With r²SCAN, we obtain for a substitutional As impurity at the S site in KHS in Cmcm, No. 63 (1 out of 8) a theoretical widest gap near the Fermi level of 1.986 eV and a theoretical gap between filled and empty levels of 0.653 eV.
Calculations on AlF3 in Pm-3m with HISS yield a theoretical widest gap near the Fermi level of 11.44 eV and a theoretical gap between filled and empty levels of 11.44 eV. Experimentally, AlF3 (R-3c) has a band gap of 11.0 eV (approximate value).
Calculations on the hafnium selenide HfSe3 in P21/m, No. 11 with HISS+SOC yield a theoretical widest gap near the Fermi level of 1.132 eV and a theoretical gap between filled and empty levels of 1.132 eV. Experimentally, it has an optical gap of 1.02 eV (ZrSe3 type, diffuse reflectance spectroscopy).
Calculations on a substitutional Sb impurity at the Te site in copper zinc gallium telluride CuZn2GaTe4 in I-42m, No. 121 (1 out of 16) with HSE yield a theoretical widest gap near the Fermi level of 1.425 eV and a theoretical gap between filled and empty levels of 0.000 eV.
Calculations on a neutral H interstitial defect in ScGe2TaO8 in I-4m2, No. 119 (supercell of 24 atoms) with r2SCAN+rVV10 yield a theoretical widest gap near the Fermi level of 3.871 eV and a theoretical gap between filled and empty levels of 0.047 eV.
Calculations on In4GaNAs4 in I-4 with HSE yield a theoretical widest gap near the Fermi level of 0.353 eV and a theoretical gap between filled and empty levels of 0.353 eV.
Calculations on a substitutional As impurity at the N site (site 1 of 2) in iridium nitride IrN2 in P21/c, No. 14 (1 out of 32) with PBE0 yield a theoretical widest gap near the Fermi level of 1.574 eV and a theoretical gap between filled and empty levels of 1.574 eV.
With HISS, we obtain for a substitutional Al impurity at the In site (site 5 of 5) in Ga3In5TeSe7 in P3m1, No. 156 (1 out of 15) a theoretical widest gap near the Fermi level of 0.905 eV and a theoretical gap between filled and empty levels of 0.905 eV.
With evGW0@r2SCAN, we obtain for LaTaN2O in Pmc21 a theoretical widest gap near the Fermi level of 1.775 eV and a theoretical gap between filled and empty levels of 1.775 eV. When LaTaN2O (perovskite) is measured, the optical gap is 2.0 eV (powder, from absorption onset wavelength, diffuse reflectance).
Calculations on Ga2InAsSb2 in Imm2, No. 44 with HSE yield a theoretical widest gap near the Fermi level of 0.654 eV and a theoretical gap between filled and empty levels of 0.654 eV.
With HSE12, we obtain for a neutral Te-site vacancy (site 1 of 6) in Hg3Cd4SeTe6 in P1, No. 1 (supercell of 28 atoms) a theoretical widest gap near the Fermi level of 1.390 eV and a theoretical gap between filled and empty levels of 1.390 eV.
Calculations on a substitutional Au impurity at the Pb site in rutile PbO2 (1 out of 8) with HSE yield a theoretical widest gap near the Fermi level of 0.286 eV and a theoretical gap between filled and empty levels of 0.000 eV. In experiments on undoped PbO2 (β, P42/mnm), the optical gap is 1.7 eV.
Calculations on a substitutional Cl impurity at the Se site (site 2 of 6) in magnesium cadmium zinc selenide Mg3CdZn2Se6 in Cm, No. 8 (1 out of 18) with HSE yield a theoretical widest gap near the Fermi level of 2.290 eV and a theoretical gap between filled and empty levels of 0.000 eV.
With r²SCAN, we obtain for a neutral Cd-site vacancy (site 3 of 3) in ZnCd3S2Te2 in P3m1, No. 156 (supercell of 32 atoms) a theoretical widest gap near the Fermi level of 0.962 eV and a theoretical gap between filled and empty levels of 0.000 eV.
Calculations on a neutral Ga-on-As antisite (next to 2 Al, 1 Ga and 1 In) in indium gallium aluminum arsenide InGaAlAs3 in C2, No. 5 (supercell of 36 atoms) with SCAN0 (remark: doubtful: the moment doesn't fit the electron count, so bands are partly filled on this k-mesh) yield a theoretical widest gap near the Fermi level of 0.624 eV, a theoretical gap between filled and empty levels of 0.000 eV, a net spin moment of the cell of 1 μB and a largest spin moment on one atom of 0.149 μB.
With LDA, we obtain for a substitutional Zn impurity at the In site in 3R-InAgO2 (1 out of 7) a theoretical widest gap near the Fermi level of 0.513 eV and a theoretical gap between filled and empty levels of 0.000 eV. Experimentally, undoped InAgO2 (3-layer polytype, R-3m) has a band gap of 2.1 eV (powder, diffuse reflectance).